Simulation summary

According to DFT (LDA), HfIrAl$_{5}$ (P4/mmm, No. 123) has a density of states within about 0.4 eV of the Fermi level of 0.346 states/eV per atom.
According to sX-LDA, the (11-20) surface of AlBN2 (R3m) (8.5 Å film) has an ionization potential of 5.88 eV.
At the TM level, ScGeTe3 (P21/m) (remark: doubtful: it includes the strain energy of another functional's geometry) shows a formation energy of -0.62 eV/atom.
At the SevenNet-0 (machine-learned potential) level, MnFeCo$_{4}$Ni$_{4}$ (Pmm2, No. 25) shows a formation energy of 0.05 eV/atom.
According to DFT (PBEsol), the (1 0 0) surface of BaNiO₂ (Cmcm) (film 14.1 angstroms in thickness) has a surface energy of 1.16 J/m2.
According to DFT (PBEsol), VCl$_{3}$ (P$\bar{3}$1m, No. 162) has a magnetic moment of 0.50 μB/atom.
At the MACE-MPA-0 (machine-learned potential) level, the (010) surface of laurionite-type SrHOI (10.5 Å film) shows a surface energy of 0.47 J/m2.
At the hybrid DFT (HSE06) level, a Ti-for-Ca substitution (TiCa) in Ca$_{2}$AgGa$_{6}$Sn (C222, No. 21) (1 in 6) (remark: doubtful: it includes the strain energy of another functional's geometry) shows a substitution energy of 2.71 eV.
At the MACE-MPA-0 (machine-learned potential) level, Co5Pd3 (R3m) shows a shear modulus (Hill average) of 77.05 GPa, a Young's modulus (Hill average) of 202.2 GPa, an elastic constant C11 of 309.8 GPa, an elastic constant C12 of 133.2 GPa, an elastic constant C13 of 98.80 GPa and an elastic constant C33 of 332.6 GPa.
According to r2SCAN+SOC, the (101) surface of VMo$_{2}$B$_{2}$ (P4/mbm, No. 127) (6.9 Å film) has a work function of 3.91 eV.
According to SG4, a Pd-for-Pt substitution (PdPt) (next to 8 Ag and 4 Pt) in Pt$_{5}$Ag$_{6}$ (Cm, No. 8) (1 in 15) has a density of states within about 0.4 eV of the Fermi level of 0.573 states/eV per atom.
According to MGGAC, Fe3Ge (Fm-3m) has a magnetic moment of 1.86 μB/atom. As measured, Fe3Ge (Fm-3m) has a saturation moment per atom of 1.323 μB (saturation magnetisation).
According to DFT (PBEsol), RhCo$_{7}$ (P$\bar{6}$m2, No. 187) has a density of states within about 0.4 eV of the Fermi level of 1.103 states/eV per atom, a spin polarisation near the Fermi level of -28.05 % and a largest spin moment on one atom of 1.743 μB.
At the vdW-DF3-opt1 level, the (010) surface of Zr2Ta3Si4 (P21/c) (10.2 Å film) shows a density of states within about 0.2 eV of the Fermi level of 0.544 states/eV per atom.
At the DFT (PBEsol) level, a neutral yttrium self-interstitial in YMn₂Ge₂ (I4/mmm) (cell size N_atoms = 25) shows a density of states within about 0.4 eV of the Fermi level of 0.656 states/eV per atom, a spin polarisation near the Fermi level of -20.49 %, a net spin moment of the cell of 16.84 μB and a largest spin moment on one atom of 1.763 μB.
At the SevenNet-0 (machine-learned potential) level, a Ni-for-Pd substitution (NiPd) (site 2 of 5) in MnPd$_{11}$ (Immm, No. 71) (1 in 33) (remark: not the ground state) shows a substitution energy of 0.15 eV.